Calculated properties

Bi4S3Te3 (space group R3m); PBE+D3(BJ); computed smallest direct gap 0.295 eV; vs measured: Bi2Te1.5S1.5 (alloy, R-3m): band gap 0.2 eV (ARPES at 10-80 K)
AuKBrI (space group R3m, #160), under an applied pressure of 1.5 GPa; GGA-PBE (remark: doubtful: the gap is so narrow that the bands may be inverted); hole mass (harmonic mean over directions) 0.282 m_e
L12 Rh₃Ti, with the lattice vectors of TiPd₃; GGA-PBEsol; density of states within about 0.2 eV of the Fermi level 0.946 states/eV per atom; mean Fermi velocity 3.922 10⁵ m/s
Ni₂CoSi₆ (space group P-3m1, #164); PET-OMat-S (machine-learned potential); formation energy -0.41 eV per atom
Sc₅InN₆ (space group Cm, #8); PET-MAD-S 1.6 (machine-learned potential); lowest optical phonon at the zone centre (negative if imaginary) 131.7 cm⁻¹
Pb₂MnTaSi₂ (space group C2/m, #12); GGA-PBEsol; lattice constant a 8.884 Å; lattice constant b 3.548 Å; lattice constant c 7.671 Å; density 10.17 g/cm³; mean distance to the nearest neighbour 2.697 Å; β of the conventional cell 107.5 °
SnHfO₄ (space group Cmmm, #65), under biaxial strain of +1.6% in the (100) plane; PBE0@PBE; computed smallest direct gap 4.466 eV
Sc3C2F (space group P-3m1), P-3m1 order with 17% unlike pairs; r²SCAN; density 3.669 g/cm³; mean distance to the nearest neighbour 2.329 Å; lattice constant a 3.277 Å; lattice constant c 17.31 Å
VNb₂TaC₂ (space group Cm, #8), +3.6% uniaxial deformation along [100]; r²SCAN; longest distance from Ta to its first shell of neighbours 2.171 Å; mean transverse strain -1.131 %
Si₅C₃Ge₂ (space group I-4m2, #119); PBE+D3(BJ); computed band gap 0.00 eV
AlB₅N₆ (space group P-62m, #189); rVV10; volume 9.8 Å³ per atom
NiPdCoFe (space group Pmmm, #47); GGA-PBE; magnetic moment 1.38 μB per atom; vs measured: Fe0.25Co0.25Ni0.25Pd0.25 (alloy, Fm-3m): saturation moment per atom 1.458 μB (50 K, isothermal magnetization curve)
NaCrGe2O6 (space group C2/c); PBE+U; lattice constant a 10.12 Å; lattice constant b 8.970 Å; lattice constant c 5.561 Å; β of the conventional cell 107.7 °; vs measured: a = 9.907, b = 8.833, c = 5.454 Å (10 K, neutron powder diffraction, on the paper's own axes)
LaPbAlNbO6 (space group F-43m), -4.5% biaxial strain in the (001) plane; r²SCAN+rVV10; density of states within about 0.2 eV of the Fermi level 0.432 states/eV per atom
copper scandium oxide (CuScO₂) (space group P6₃mc, #186), under an applied pressure of 2.5 GPa; GGA-PBEsol; volume 11.5 Å³ per atom; vs measured: CuScO2 (P63/mmc) at ambient pressure: volume 12.74 Å³/atom (290 K, diffraction)
PdPt₂IrSi₄ (space group Pm, #6); WC; density of states within about 0.2 eV of the Fermi level 0.244 states/eV per atom
Pb₃SnSe₄ (space group Cmmm, #65), under biaxial strain of -1.5% in the (001) plane; CHGNet 0.3.0 (machine-learned potential); volume 29.2 Å³ per atom
NbTaN (space group P3m1, #156); PET-OMAD-S (machine-learned potential); formation energy -0.97 eV per atom
ordered W₀.₅Mo₀.₅Se₂ (space group Pmma, #51), +3% biaxial (100) strain at constant perpendicular cell length; HSE06@PBE; computed smallest direct gap 1.684 eV; vs measured: unstrained W0.5Mo0.5Se2 (alloy, P63/mmc): smallest direct gap 1.6 eV (80 K, reflectance)
VTaCdO₆ (space group P-1, #2), P-1 ordering, 33% unlike pairs; PET-MAD-S 1.6+D3(BJ) (machine-learned potential); energy relative to the Cm order -13.58 meV/atom
Hg₄CsAs₃ (space group P4/mmm, #123); DFT-LDA; volume 25.5 Å³ per atom
BVCSn (space group R3m, #160); r²SCAN+rVV10; density of states within about 0.2 eV of the Fermi level 0.467 states/eV per atom; mean Fermi velocity 2.351 10⁵ m/s
ordered Zr₀.₅Ti₀.₅O₂ (space group P4/nbm, #125); GGA-PBE; lattice constant a 5.129 Å; lattice constant c 4.912 Å; density 5.220 g/cm³; mean distance to the nearest neighbour 1.932 Å; vs measured: Zr0.5Ti0.5O2 (orthorhombic, Pbcn): density 5.15 g/cm³ (theoretical density from unit cell)
ZnCdSSe (space group P3m1, #156), under an applied pressure of 4 GPa; GGA-PBE; computed band gap 0.72 eV; vs measured: Cd0.5Zn0.5S0.5Se0.5 (wurtzite, P63mc): band gap 2.43 eV (film, 300 K, optical transmission)